Calculated properties

| Formula | Symmetry | Case | Functional | Remark | Average volume per atom [Å³/atom] | expt. |
|---|---|---|---|---|---|---|
| GaAl2AsSb2 | Imm2 | - | PBEsol | - | 26.9 | - |
| Ba2ScTaO6 | P4/mmm | - | PBEsol | - | 13.8 | - |
| RbNb2O5 | Cmmm | - | rev-vdW-DF2 | - | 12.9 | - |
| LaBiAl2O6 | P4/mmm | - | LAK | - | 11.0 | - |
| elemental sulfur | P3_121 | - | PET-MAD-S 1.6+D3(BJ) (machine-learned potential) | - | 24.9 | S (Fddd): volume = 25.52 Å³/atom (diffraction) |
| LiAlO2 | P63/mmc | - | PBEsol | - | 9.8 | LiAlO2 (P41212): volume = 10.43 Å³/atom (345 K, diffraction) |
| Al3BP4 | R3m | - | LDA | - | 18.0 | - |
| zinc tin nitride | P-6m2 | - | PBE+D3(BJ) | - | 14.9 | - |
| diiron silicide | P6_3/mmc | - | MACE-MPA-0 (machine-learned potential) | - | 11.1 | - |
| In3B3N4P2 | P3m1 | - | rev-vdW-DF2 | - | 13.5 | - |
| HfSiTe | P4/nmm | -1.5% uniaxial strain along [110] | PBE+D3(BJ) | - | 20.9 | unstrained HfSiTe (P4/nmm): volume = 21.84 Å³/atom (diffraction) |
| MoZrS4 | Cmmm | - | r2SCAN | - | 21.0 | - |
| YSc2InN4 | Pmm2 | +1.6% biaxial strain in the (001) plane | PBEsol | - | 12.7 | - |
| ThReB4 | Cmmm | +2% isotropic strain within the (001) plane | MACE-MPA-0 (machine-learned potential) | - | 11.5 | - |
| MnFe4 | I4/mmm | - | MEAM (force field) | doubtful: it relaxed to a cell whose proportions differ from the given one's by over 8% | 11.9 | - |
| ordered Ge0.5SiSn0.5C | Cm | under uniaxial strain of +0.5% in the [010] direction | PBEsol | - | 15.1 | - |
| ordered Ba0.5Sr0.5ZrO3 | Pmm2 | under uniaxial strain of -1.5% in the [001] direction | MACE-MPA-0 (machine-learned potential) | - | 15.0 | - |
| In4TeSe2S | Fmm2 | -3% biaxial strain in the (001) plane | PET-OMAD-S (machine-learned potential) | - | 26.1 | - |
| ordered Si0.5Ge0.5 | P3m1 | - | WC | - | 21.4 | - |
| TaZrSi2 | R-3m | -2% biaxial strain in the (0001) plane | r2SCAN | - | 17.9 | - |
| CuAl2-type chromium diantimonide | - | FM state | PBEsol | - | 19.3 | CrSb2 (Pnnm): volume = 22.59 Å³/atom (diffraction) |
| TiCrO3 | R32 | - | SevenNet-l3i5 (machine-learned potential) | - | 11.1 | - |
| MnV2P4O14 | P-1 | - | PBE+U | - | 12.3 | - |
| Sc2YAlO6 | R3 | - | PBE | - | 11.8 | - |
| ordered Ba0.5Ca0.5VO3 | P-6m2 | - | PET-OMat-S (machine-learned potential) | - | 13.5 | - |
| ferberite (ferrous tungstate) | P2/c | under uniaxial strain of -1% in the [001] direction | PET-OMat-S (machine-learned potential) | - | 11.8 | unstrained FeWO4 (P2/c): volume = 11.26 Å³/atom (diffraction) |
| ordered Hf0.5Zr0.5MoO4 | C222 | - | PBE | - | 13.7 | - |
| ordered Hf0.25Zr0.75O2 | P-42m | - | PBEsol | - | 11.0 | - |
| W6PtAl | P-4m2 | - | EAM (force field) | - | 16.7 | - |
| ReSTe | P6_3mc | - | PBE+D3(BJ) | - | 19.8 | ReSTe (F-43m): volume = 21.11 Å³/atom (296 K, diffraction) |
| TiWO5 | Pm | under uniaxial strain of -3.6% in the [001] direction | PET-MAD-S 1.6 (machine-learned potential) | - | 11.7 | - |
| Ta2NbN3 | P3 | - | PBEsol | - | 11.2 | - |